DFT results

BaYMn4P4 (P4/mmm), Se substituting for P (4-fold site), 1 in 16 | HSE06 hybrid DFT (remark: doubtful: it includes the strain energy of another functional's geometry) | substitution energy -1.16 eV
Ir3PtGe4 (Pm), As substituting for Ge (next to 4 Ir and 2 Pt), 1 in 16 | BEEF-vdW | density of states within about 0.4 eV of the Fermi energy 0.318 states/eV per atom
Cu6SnWSe8 (copper tin tungsten selenide) (No. 119), Zn replacing Cu, substitution level 1/12 | DFT (PBEsol) | lattice parameter along the a axis 7.949 angstrom | unit-cell edge length c 11.23 angstrom | mean dopant–neighbour distance over the 4 closest atoms 2.458 angstrom | volume change per atom 1.096 %
Cu2GeTe3 (Imm2), (010) surface, 12.6 Å film | r²SCAN+SOC (remark: doubtful: it includes the strain energy of another functional's geometry) | surface energy γ 0.33 J m⁻²
Mg2Pb2SnS5 (magnesium lead tin sulfide) (No. 12), Al replacing Mg, substitution level 1/6 | r2SCAN meta-GGA | lattice parameter along the a axis 6.726 angstrom | unit cell dimension b 3.872 angstrom | unit-cell edge length c 17.30 angstrom | mean dopant–neighbour distance over the 6 closest atoms 2.495 angstrom | volume change per atom -0.930 %
Sn4SiGe3 (Pm), neutral Si-on-Ge antisite (next to 1 Si and 3 Sn), 32-atom cell | AM05 | theoretical electronic gap between occupied and empty levels 0.000 eV
Cd3HgS4 (cadmium mercury sulfide) (No. 31) | HSEsol | theoretical minimum direct band gap 1.591 eV
MgScPtCu (F-43m), Pd substituting for Pt, 1 in 8 | r2SCAN meta-GGA | substitution energy 0.81 eV
SrCaU2O8 (strontium calcium uranium oxide) (No. 10), neutral O vacancy (site 3 of 4), 24-atom host supercell | DFT (PBEsol) | displacement d_max of the most displaced host atom 2.478 angstrom
post-perovskite MgGeO3, Ir replacing Mg, substitution level 1/6 | DD-r²SCANH (remark: doubtful) | theoretical largest spacing between adjacent energy levels near the Fermi level 2.642 eV [lab value: undoped MgGeO3 (Pbca): optical gap = 5.68 eV (polycrystal, 295 K, diffuse reflectance)]
intermetallic ZrVPt6 (No. 123), neutral Zr vacancy, 32-atom host supercell | r2SCAN meta-GGA | average outward displacement of the defect's nearest neighbors -0.018 angstrom | displacement d_max of the most displaced host atom 0.047 angstrom
intermetallic Ti6Rh7Al16 (No. 225), Ge replacing Al (9-fold site), substitution level 1/16 | DFT-LDA | density of states within about 0.4 eV of the Fermi energy 0.521 states/eV per atom
NbMoSn2S8 (niobium molybdenum tin sulfide) (No. 25), Ti replacing Sn (site 2 of 2), substitution level 1/4 | r²SCAN+SOC (remark: doubtful: it includes the strain energy of another functional's geometry) | substitution energy -3.48 eV
intermetallic LaAu2ZnAl2 (No. 12), Ga replacing Au, substitution level 1/8 | r2SCAN meta-GGA (remark: doubtful: the result may have an error that comes from the set-up or the analysis) | mean dopant–neighbour distance over the 7 closest atoms 2.839 angstrom
Rh5NiS8 (rhodium nickel sulfide) (No. 119) | PBEsol+DMFT | maximum long-time d-shell magnetic moment in the paramagnetic phase 0.239 Bohr magnetons | largest instantaneous d-electron local moment 1.320 Bohr magnetons
LiN3 (lithium nitride) (No. 166), (11-20) slab, 4.9 Å thin film | DFT (PBEsol) | surface energy γ 0.18 J m⁻²
BaSrSnO4 (barium strontium tin oxide) (No. 63), Ag replacing Sr, substitution level 1/6 | HSE06 hybrid DFT (remark: doubtful: it includes the strain energy of another functional's geometry) | substitution energy 7.56 eV
2H-ScCuO2 (P63/mmc), Ge substituting for O, 1 in 16 | HSE06 hybrid DFT | theoretical largest spacing between adjacent energy levels near the Fermi level 1.289 eV | theoretical electronic gap between occupied and empty levels 0.324 eV [lab value: undoped ScCuO2 (phase not stated): optical gap = 3.3 eV]
SrRhF6 (strontium rhodium fluoride) (No. 166) | r2SCAN meta-GGA (remark: doubtful: the run may have ended in a false, metastable or unconverged electronic or spin state) | density of states within about 0.2 eV of the Fermi energy 0.636 states/eV per atom | spin polarisation of the electronic states near the Fermi level -99.99 %
RbCsH2Cl4 (No. 97) | DFT (PBEsol) | theoretical minimum direct band gap 5.377 eV
MoO2Cl2 (No. 26), sheet, 2-layer | LAK | theoretical minimum direct band gap 2.621 eV
Ba4Nb2O9 (barium niobium oxide) (No. 176), Ta replacing Nb, substitution level 1/4 | DFT-LDA (remark: doubtful: it includes the strain energy of another functional's geometry) | substitution energy -0.43 eV
perovskite FeNaF3 (100) surface, 5.7 Å thin film | r2SCAN meta-GGA | electron affinity χ 2.66 eV
TiIrGe (Pnma), (010) surface, 7.9 Å film | DFT-LDA (remark: doubtful: the gap is so narrow that the bands may be crossed or inverted) | theoretical minimum direct band gap 0.161 eV